Computed values

Co2Al2Se2S3 (space group C2, #5) was studied in DFT-r2SCAN, where its V/N equals 21.3 Å³ per atom.

Cs4Hg2Pb9 (space group I4mm, #107) was studied in DFT-r2SCAN, where its V/N equals 44.1 Å³ per atom.

Within DFT-r2SCAN, Na6Ni3O10 (space group C2/m, #12) is found to have a formation energy per atom of -1.21 eV/atom.

ScNbGe (space group I4/mmm, #139) was studied in DFT-r2SCAN, where its theoretical density equals 6.17 g/cm^3, its formation energy ΔE_cp relative to the most competing phases equals 20 meV per atom, its cohesive energy per atom equals 5.48 eV/atom and its density of states at the Fermi energy equals 0.75 per eV per atom.

Within r2SCAN+rVV10, Rb2ZrSnS4 (space group C2/c, #15) is found to have a reaction energy for loss of solid sulfur of 1.03 eV per S atom and a first-step mass loss due to S release of 6.3 %.

Within DFT-r2SCAN, Gd2ZnSi2 (space group P4/mbm) is found to have a formation energy per atom of -0.67 eV/atom.

BaVNiAs2 (space group P4/nmm, #129) was studied in DFT-r2SCAN, where its maximum magnetic moment on an individual atom equals 1.57 μB, its saturation magnetic polarisation J_s equals 0.00 T, its absolute DOS spin polarization at E_F equals 0.0 % and its magnetic energy difference ΔE = E_other − E_FM (lowest-energy other order) equals -119 meV per magnetic atom.

As measured, GaAsO4 (P3121) has a formation enthalpy of -240.6 kcal/mol, or -1.739 eV/atom (298 K). gallium arsenate (space group C2/m, #12) was studied in r2SCAN+U, where its formation energy per atom equals -1.61 eV/atom.

ZnPdO3 (space group R-3, #148) was studied in vdW-DF-cx, where its theoretical density equals 6.89 g/cm^3.

Within r2SCAN+rVV10, HgTlSi5As3 (space group R3m) is found to have a V/N of 25.0 Å³ per atom.

Within DFT-r2SCAN, FeInS3 (space group Cmcm, #63) is found to have a magnetic moment per atom of 0.00 Bohr magnetons per atom.

TlCaCl3 (space group Cmcm) was studied in r2SCAN+rVV10, where its magnetic moment per atom equals 0.00 Bohr magnetons per atom.

Within DFT-r2SCAN, Mn5CoGa2 (space group Amm2, #38) is found to have a V/N of 13.8 Å³ per atom.

Within DFT-r2SCAN, RbNa2Mn3P3 (space group P4/nmm, #129) is found to have a formation energy per atom of -0.69 eV/atom.

As measured, Ag2CdGeS4 (orthorhombic) has a band gap of 2.32 eV. wurtz-stannite Ag2CdGeS4 was studied in DFT-HSE06, where its calculated VBM–CBM gap equals 1.76 eV.

As measured, Ag3AuTe2 (cubic petzite, I4132) has a bulk modulus of 52 GPa (powder, high-pressure XRD). Ag3AuTe2 (space group Pc) was studied in r2SCAN+rVV10, where its bulk elastic modulus equals 29 GPa.

Within DFT-r2SCAN, CmRhAl (space group Pnma, #62) is found to have a formation energy per atom of -0.87 eV/atom.

Within DFT-HSE06, manganese orthosilicate (space group Pc, #7) is found to have an E_g (HSE06) of 3.63 eV.

Cs2AgSbI6 (space group P-3m1) was studied in DFT-HSE06, where its calculated minimum direct energy gap equals 2.63 eV.

Within DFT-PBE, InZr2F9 (space group P-3m1, #164) is found to have a theoretical density of 2.85 g/cm^3, a formation energy ΔE_cp relative to the most competing phases of -4 meV per atom and a cohesive energy per atom of 5.48 eV/atom.

Within DFT-r2SCAN, PaCl4F (space group I4/m, #87) is found to have a V/N of 30.7 Å³ per atom.

Cs2NaLaAs2 (space group P-4m2, #115) was studied in HSE06 with spin-orbit coupling, where its offset of the lowest direct bandgap above the fundamental bandgap (HSE06 hybrid functional with spin–orbit interaction) equals 0.00 eV and its HSE06 band gap reduction due to spin-orbit coupling equals 0.03 eV.

RbCaCrF5 (space group Pmmm, #47) was studied in r2SCAN+U+rVV10, where its maximum magnetic moment on an individual atom equals 2.92 μB, its saturation magnetic polarisation J_s equals 0.00 T and its magnetic energy difference ΔE = E_other − E_FM (lowest-energy other order) equals -18 meV per magnetic atom.

Within DFT-HSE06, Rb2AgAsS4 (space group P-1, #2) is found to have a calculated minimum direct energy gap of 2.72 eV.

Within HSEsol, TlScSe2 (space group R-3m, #166) is found to have a calculated minimum direct energy gap of 1.85 eV, a theoretical density of 6.72 g/cm^3 and a formation energy ΔE_cp relative to the most competing phases of -36 meV per atom.

La2Cu2O5 (space group Pbam, #55) was studied in DFT-r2SCAN, where its theoretical density equals 7.22 g/cm^3, its formation energy ΔE_cp relative to the most competing phases equals 13 meV per atom and its cohesive energy per atom equals 5.71 eV/atom.

Within r2SCAN+U, Al2CrBO6 (space group P1, #1) is found to have a theoretical density of 4.14 g/cm^3 and a formation energy ΔE_cp relative to the most competing phases of 55 meV per atom.

Measurements on MnGaGe (P4/nmm) find an ordered moment of 1.66 μB (Cu2Sb type, for Mn, M(I) site) and a saturation magnetisation of 0.417 T (293 K). Within r2SCAN+rVV10, MnGaGe (space group P4/nmm, #129) is found to have a maximum magnetic moment on an individual atom of 3.19 μB, a saturation magnetic polarisation J_s of 0.00 T, an absolute DOS spin polarization at E_F of 0.0 % and a magnetic energy difference ΔE = E_other − E_FM (lowest-energy other order) of -15 meV per magnetic atom.

Na2CoRuO4 (space group P2/m, #10) was studied in r2SCAN+U, where its V/N equals 10.8 Å³ per atom.

Cs2RbI3 (space group C2/m, #12) was studied in HSEsol, where its calculated minimum direct energy gap equals 4.82 eV, its bandgap calculated with spin–orbit coupling (SOC) equals 4.48 eV, its theoretical density equals 3.76 g/cm^3 and its formation energy ΔE_cp relative to the most competing phases equals 2 meV per atom.

Within DFT-r2SCAN, MnAlB (space group Cmcm) is found to have a formation energy per atom of -0.30 eV/atom.

Within DFT-r2SCAN, LiCuMnF6 (space group P42nm) is found to have a V/N of 11.3 Å³ per atom.